Formula  Symmetry  System  Theory  VBM depth below vacuum [eV]  experimental value
akimotoite (MgO3Si)  -  (0001) slab, 13.7 Å film  PBEsol  5.2  -
diamond cubic Si  -  (110) slab, 7.7 Å film, hydrogen-capped  HSE06@PBE  5.1  -
I2SSb2Se  Pmc2_1, orthorhombic  two-dimensional (2D) nanosheet, 1 layer  PBE+D3(BJ)  6.0  -
GeSi  P-6m2, hexagonal  (0001) slab, 19.4 Å film, hydrogen-capped  r2SCAN  4.4  -
bronze-phase O2Ti  -  (001) slab, 6.3 Å film  LDA  7.0  O2Ti (P42/mnm): ionisation energy 7.36 eV (single crystal, (001) face, photoelectron spectroscopy)
LiO3Ta  Cmcm, orthorhombic  (100) slab, 9.9 Å film  PBEsol  7.7  -
Ag2BaS4Sn  I222, orthorhombic  (010) slab, 3.6 Å film  LDA  6.0  -
GeI2  R-3m, rhombohedral  two-dimensional (2D) nanosheet, 2 layers  LDA  5.8  -